Calculated properties

We ran DFT-r2SCAN on NiWO4 [P2/c] (+4.5% uniaxial strain along [010], other dimensions held) and found that its net magnetic moment is 0.3 μB per atom.
We ran DFT-PBEsol on In3PAs2 [I-4m2] and found that its volume is 27 Å³ per atom.
We ran DFT-HSE06 on Pb2CdBeS4 [P3m1] (fixed Pb2CdBeSe4 cell) and found that its calculated band gap is 1.6 eV.
When C4H2N4S4 [C2/c] (P = 3 GPa) is calculated with r²SCAN+D3(BJ) (remark: doubtful), the hole mass (harmonic mean over directions) is 2.391 m_e.
When Sr4PbTe5 [I4/mmm] is calculated with DFT (LDA), the calculated smallest direct gap is 1.347 eV.
We ran sX-LDA on Sn2GeS6 [P-3m1] and found that its calculated band gap is 1.1 eV.
We ran DFT-HSE06 on Y6Rh2Al5SnGe4 [Amm2] and found that its density of states within about 0.4 eV of the Fermi level is 0.290 states/eV per atom.
Experiment gives NaNiF3 (Pnma) a volume of 11.42 Å³/atom (diffraction). We ran DFT-r2SCAN on sodium nickel trifluoride (NaNiF3) [Pm-3m] and found that its volume is 12 Å³ per atom.
When Zr3CoSi3 [C2/m] is calculated with DFT-r2SCAN, the density of states within about 0.4 eV of the Fermi level is 0.513 states/eV per atom.
When CrMn3 [Pm-3m] is calculated with DFT-r2SCAN, the lowest optical phonon at the zone centre (negative if imaginary) is 184.1 cm⁻¹.
We ran HSE06+D3(BJ) on ordered Hf0.2Ti0.8S2 [P-3m1] ((0001) in-plane biaxial strain of -3%) (remark: doubtful) and found that its calculated smallest direct gap is 1.141 eV.
We ran vdW-DF2 on Co4PtCu [P-6] and found that its net magnetic moment is 1.1 μB per atom.